Benchmark for NaH8BC4O4 (C2/c)

Volume
- calculated, r2SCAN+rVV10: 8.61 Å³/atom
- expt.: 9.01 Å³/atom (113 K, diffraction)